{"compound": "Cu2PbGeS4", "space_group": "I-4, tetragonal", "method": "DFT-PBEsol", "lowest zone-center optical phonon frequency (negative if imaginary) [cm-1]": 32.95}
{"compound": "BaCaRe2H18", "space_group": "P-3m1, trigonal", "system": "ε_[0001] = +1.2%, uniaxial", "method": "DFT-PBE", "⟨ε⊥⟩ [%]": -0.352}
{"compound": "B1 AlAs", "experiment": "AlAs (zincblende, F-43m): bulk modulus 74 GPa", "method": "PBE+D3(BJ)", "bulk modulus K [GPa]": 90}
{"compound": "SnSi2Ge3", "space_group": "P3m1", "system": "-1% uniaxial strain along [0001]", "method": "SevenNet-l3i5 (machine-learned potential)", "V/N [Å^3/atom]": 24.1}
{"compound": "Al3P2As", "space_group": "Imm2, orthorhombic", "method": "DFT-PBE", "bulk modulus K [GPa]": 77}
{"compound": "AgBiS2", "space_group": "R-3m, rhombohedral", "experiment": "AgBiS2 (P-3m1): volume 22.79 Å³/atom (diffraction)", "method": "PET-MAD-S 1.6 (machine-learned potential)", "V/N [Å^3/atom]": 22.3}
{"compound": "CaTiCo10", "space_group": "P6/mmm, hexagonal", "system": "under biaxial strain of -3% in the (0001) plane", "method": "DFT-PBE", "remark": "doubtful", "unit-cell parameter a [angstrom]": 4.630, "cell length c [angstrom]": 8.119, "density ρ [g/cm^3]": 7.460, "average distance from each atom to its closest neighbor [angstrom]": 2.413, "shortest Ca nearest-neighbour distance [angstrom]": 2.673, "distance from Ca to its farthest first-shell neighbor [angstrom]": 2.673}
{"compound": "InGaSSe", "space_group": "P3m1, trigonal", "system": "under biaxial strain of +1.5% in the (0001) plane", "method": "PBE+D3(BJ)", "V/N [Å^3/atom]": 25.7}
{"compound": "GeBi3SbTe7", "space_group": "P3m1, trigonal", "method": "DFT-r2SCAN", "remark": "doubtful: it includes the strain energy of another functional's geometry", "formation energy per atom [eV/atom]": -0.19}
{"compound": "SnPtSe4", "space_group": "C2/m, monoclinic", "system": "under biaxial strain of -1.2% in the (100) plane", "method": "PBE+D3(BJ)", "unit-cell parameter a [angstrom]": 12.91, "lattice parameter b [angstrom]": 3.765, "cell length c [angstrom]": 6.499, "density ρ [g/cm^3]": 7.603, "average distance from each atom to its closest neighbor [angstrom]": 2.556, "shortest Se nearest-neighbour distance [angstrom]": 2.521}
{"compound": "SnMoTe4", "system": "2D form", "method": "BLYP", "density of electronic states g(E) within roughly 0.2 eV on either side of the Fermi level [states/eV per atom]": 0.719}
{"compound": "Y2ScAlN4", "space_group": "R3m, rhombohedral", "method": "PET-OMat-S+D3(BJ) (machine-learned potential)", "lowest zone-center optical phonon frequency (negative if imaginary) [cm-1]": 117.2}
{"compound": "La4MnFe3Si4", "space_group": "P-4m2, tetragonal", "method": "PET-OMat-S (machine-learned potential)", "V/N [Å^3/atom]": 20.5}
{"compound": "orthorhombic GeS", "space_group": "Pnma, orthorhombic", "experiment": "smallest direct gap 1.6 eV (single crystal, room-temperature absorption)", "method": "HSE06@PBE", "calculated smallest direct gap [eV]": 1.767}
{"compound": "In4PAs3", "space_group": "R3m", "system": "+1.2% uniaxial strain along [11-20]", "method": "MACE-MPA-0 (machine-learned potential)", "strain-induced change in total energy [meV per atom]": 0.785, "uniaxial tensile stress (negative in compression) [GPa]": 0.723}
{"compound": "Mn2Au3Ni3", "space_group": "P-4m2, tetragonal", "method": "DFT-PBE", "formation energy per atom [eV/atom]": -0.07}
{"compound": "AgAuS", "space_group": "Cmcm, orthorhombic", "method": "DFT (LDA)", "remark": "doubtful: the gap is so narrow that the bands may be inverted", "directional harmonic mean hole mass ⟨1/mh*⟩⁻¹ [m₀]": 0.078}
{"compound": "jadeite (NaAlSi2O6)", "experiment": "volume 10.03 Å³/atom (175 K, diffraction)", "method": "DFT-PBE", "V/N [Å^3/atom]": 10.4}
{"compound": "CuAu-ordered Ga2PAs", "method": "DFT-PBEsol", "V/N [Å^3/atom]": 21.3}
{"compound": "HfNbNO3", "space_group": "P21, monoclinic", "system": "under biaxial strain of -1% in the (001) plane", "method": "DFT-r2SCAN", "V/N [Å^3/atom]": 11.0}
{"compound": "NbWSe4", "space_group": "C2/m, monoclinic", "system": "under biaxial strain of +2% in the (100) plane", "method": "GFN1-xTB (tight binding)", "calculated energy band gap [eV]": 0.00}
{"compound": "Sr3Hf2ZrO9", "space_group": "P4/mmm, tetragonal", "method": "optB88-vdW", "remark": "doubtful", "directional harmonic mean hole mass ⟨1/mh*⟩⁻¹ [m₀]": 1.220}
{"compound": "InGaSe2", "system": "sheet, +1% biaxial strain in its plane", "method": "DFT-HSE06", "remark": "doubtful", "electron affinity (EA) [eV]": 4.11}
{"compound": "TiNb7N8", "space_group": "Cmmm, orthorhombic", "method": "PET-OMAD-S (machine-learned potential)", "formation energy per atom [eV/atom]": -1.28}